Simulation summary

Crystal  Symmetry  Case  Method  Remark  Result  experimental value
ScBr$_2$I  C2/m  -  HSE06+D3  -  lattice constant a 6.767 angstrom; b lattice parameter 12.26 angstrom; c-axis lattice parameter 6.965 angstrom; theoretical density 3.958 g/cm³; average distance from each atom to its closest neighbor 2.708 angstrom; conventional unit-cell parameter β 105.6 degrees  -
LaLuCu2O5  Cm  +1.2% uniaxial strain along [010]  GGA-PBEsol  -  calculated energy band gap 0.00 eV  -
TlZn$_2$I$_5$  C2  -  AM05  -  volume 44.6 Å³/atom  -
CoNi$_2$Ga  P4/mmm  -  optB88-vdW+SOC  -  magnetic moment 0.45 μB per atom  -
NbW$_4$  I4/m  -  HISS  -  volume 16.1 Å³/atom  -
Sc5Co4Pb  P4/mmm  -  HSE03  doubtful: it relaxed to a cell whose proportions differ from the given one's by over 8%  magnetic moment 0.21 μB per atom  -
Ge2Ga2S5  P-3m1  -  DFT-LDA  -  DOS within ~0.2 eV of E$_F$ 0.132 states/eV per atom  -
NiFe  Pm$\bar{3}$m  -  r²SCAN  -  magnetic moment 1.91 μB per atom  Fe0.5Ni0.5 (alloy, Fm-3m): saturation moment per atom = 1.65 μB (magnetisation)
As  Imma  -  HSE12  -  calculated energy band gap 0.00 eV  As (amorphous): band gap = 1.18 eV (300 K)
Ge2PN3  P21  -  M11-L  -  electron band mass 0.65 mₑ  -
PdPt2AsTe  P21/m  -  GGA-PBEsol  -  enthalpy of formation -0.23 eV/atom  -
Pb$_2$ZrSnO$_6$  P4mm  -  GGA-PBEsol  -  electron band mass 0.37 mₑ  -
Nb$_4$CrCuB$_4$  P4/m  -  r²SCAN  -  lattice constant a 5.899 angstrom; c-axis lattice parameter 3.286 angstrom; theoretical density 7.702 g/cm³; average distance from each atom to its closest neighbor 2.146 angstrom  -
PbSn2S3  P-3m1  on the lattice of PbSn2Se3  evGW@r2SCAN  -  calculated energy band gap 0.36 eV  -
InSe  -  sheet  PBEsol+D3(BJ)  -  VBM depth below vacuum 6.07 eV  -
CoV2Si2  P4/mbm  -  SevenNet-0 (machine-learned potential)  -  lowest q = 0 optical phonon frequency ν$_{opt}$ (minus sign if imaginary) 115.4 cm^-1  -
RbNaRuF6  P312  -  r²SCAN  doubtful: the run may have ended in a false, metastable or unconverged electronic or spin state  calculated energy band gap 0.00 eV  -
Y$_3$Au$_2$Ag$_3$  P$\bar{6}$2m  under uniaxial strain of +2% in the [11$\bar{2}$0] direction  GGA-PBEsol  -  DOS within ~0.2 eV of E$_F$ 0.594 states/eV per atom; elastic strain energy 2.219 meV atom⁻¹; uniaxial stress (tension positive) 1.697 GPa  -
B2 CuTi  Pm-3m  -  WC  -  magnetic moment 0.42 μB per atom  -
RaMgPH  P3m1  -  PET-MAD-S 1.6 (machine-learned potential)  -  bulk modulus 42 GPa  -
FeCo$_6$Ge  P$\bar{6}$m2  -  DFT-LDA  -  volume 10.3 Å³/atom  -
Ge$_3$Si$_2$C  Cm  at 3 GPa  r²SCAN  -  DOS within ~0.2 eV of E$_F$ 0.063 states/eV per atom  -
cubic perovskite CsHgCl$_3$  -  -  DFT-LDA  -  volume 28.5 Å³/atom  volume = 32.20 Å³/atom (diffraction)
Ga7AlTe2Se6  P3m1  +1% uniaxial strain along [1-100]  PET-MAD-S 1.6+D3(BJ) (machine-learned potential)  -  volume 25.9 Å³/atom  -